According to r2SCAN+D3(BJ), Pt₂TiSSe₅ (Cm, monoclinic) has a volume of 21.3 A^3/atom.
At the MEAM (force field) level, CsCl-type MnNi (biaxially strained by +1% in the (001) plane) shows an elastic strain energy of -1.514 meV per atom and a mean in-plane normal stress in the tension-positive convention of -1.588 GPa.
At the r2SCAN meta-GGA level, Ta₃Si (tantalum silicide) (I4̄, tetragonal) shows an electronic DOS in a window of about ±0.4 eV centered on the Fermi energy of 0.601 states/eV per atom, a Hill-averaged shear modulus G_H of 92.30 GPa, an E_Hill of 242.9 GPa, a c11 of 318.7 GPa, a c12 of 201.3 GPa and a c13 of 136.8 GPa.
Experiment gives SmMn2Ge2 (I4/mmm) a saturation moment per atom of 0.68 μB (powder, 1.5 K, magnetisation to 7 T). At the PBEsol+SOC level, SmMn₂Ge₂ (samarium manganese germanide) (I4/mmm, tetragonal) shows a total magnetic moment per atom of 1.90 μB per atom.
According to HSE06 hybrid DFT, Na₂CdPbO₄ (sodium cadmium lead oxide) (P2/m, monoclinic) has a calculated direct band gap of 1.982 eV.
Experimentally, unstrained As2O3 (P21/c) has a volume of 15.41 Å³/atom (diffraction). At the PET-OMat-S+D3(BJ) (machine-learned potential) level, As₂O₃ (R3m, rhombohedral) (-1% axial strain in the [11̄00] direction) shows a volume of 18.0 A^3/atom.
According to r2SCAN+rVV10, the Ta-Co compound TaCo (Cmcm, orthorhombic) (remark: doubtful: it includes the strain energy of another functional's geometry) has a formation enthalpy of -0.15 eV per atom.
When SiC (α (6H), P63mc) is measured, the Young's modulus is 450 GPa. When SiC (α, P63mc) is measured, the shear modulus is 178 GPa (ceramic, 298 K, sintered). At the r2SCAN meta-GGA level, wurtzite SiC shows a Hill-averaged shear modulus G_H of 202.4 GPa, an E_Hill of 468.5 GPa, a c11 of 535.5 GPa, a c12 of 105.9 GPa and a c13 of 47.45 GPa.
At the r2SCAN meta-GGA level, LiYbAu2P2 (P-3m1) (remark: doubtful: two programs disagree under PBEsol) shows an electronic DOS in a window of about ±0.2 eV centered on the Fermi energy of 1.735 states/eV per atom.
At the r2SCAN meta-GGA level, the Ta-Ag compound TaAg (P4/mmm, tetragonal) shows a volume of 17.3 A^3/atom.
At the DFT (PBEsol) level, NiPt3Si8 (Pm-3m) (+2.4% biaxial strain in the (110) plane, other dimensions held) shows an electronic DOS in a window of about ±0.4 eV centered on the Fermi energy of 0.359 states/eV per atom and a mean in-plane normal stress in the tension-positive convention of 7.279 GPa.
At the DFT (PBEsol) level, CoOF (P41212) (spins 90° spiral) shows a largest on-site spin moment of 1.670 Bohr magnetons and a relative energy vs. the run started with all spins parallel of -39.51 meV per Co atom.
According to r2SCAN meta-GGA, InCu3Se2 (C2/m) has a ρ of 6.559 g/cc, a ⟨d_NN⟩ of 2.526 angstrom, a cell parameter a of 14.73 angstrom, a b of 3.861 angstrom, a c of 8.727 angstrom and a conventional unit cell angle β of 109.1 deg.
According to HSE06 hybrid DFT, Cs₂TeO₂F₄ (I4/mmm, tetragonal) has a ρ of 4.122 g/cc.
According to MACE-MPA-0 (machine-learned potential), the Ni-Ag-In compound Ni₂AgIn₄ (R3̄m, rhombohedral) has a volume of 20.7 A^3/atom.
According to HSE06 hybrid DFT, Mg3Hg4Se2Te5 (R3m) has a formation enthalpy of -0.67 eV per atom.